1. CaAuF5 in P-1, no. 2, under biaxial strain of +0.5% in the (001) plane: DFT-PBEsol (remark: without LO-TO splitting) highest optical phonon frequency at Γ 598 cm⁻¹
2. NiAg3 in Pm-3m: HSE12s (remark: without LO-TO splitting) highest optical phonon frequency at Γ 182 cm⁻¹
3. antifluorite lithium oxide: r2SCAN+D4 (remark: without LO-TO splitting) highest optical phonon frequency at Γ 551 cm⁻¹; vs observed: highest zone-centre phonon 520 cm⁻¹ (antifluorite, powder, Raman spectroscopy)
4. Ga3In2As4Sb in Imm2, no. 44: DFT-r2SCAN (remark: without LO-TO splitting) highest optical phonon frequency at Γ 255 cm⁻¹
5. ScNiCuAl in F-43m, no. 216: DFT-r2SCAN (remark: without LO-TO splitting) highest optical phonon frequency at Γ 303 cm⁻¹
6. BaSr3Cl4I4 in I4mm, no. 107: DFT-r2SCAN (remark: without LO-TO splitting) highest optical phonon frequency at Γ 159 cm⁻¹
7. Rb2Li2PtO4 in C2/m, no. 12, fixed K2Li2PtO4 cell: DFT-PBEsol (remark: without LO-TO splitting) highest optical phonon frequency at Γ 732 cm⁻¹
8. Ca3GeO in Imma, no. 74, under biaxial strain of +0.75% in the (001) plane: DFT-r2SCAN (remark: without LO-TO splitting) highest optical phonon frequency at Γ 385 cm⁻¹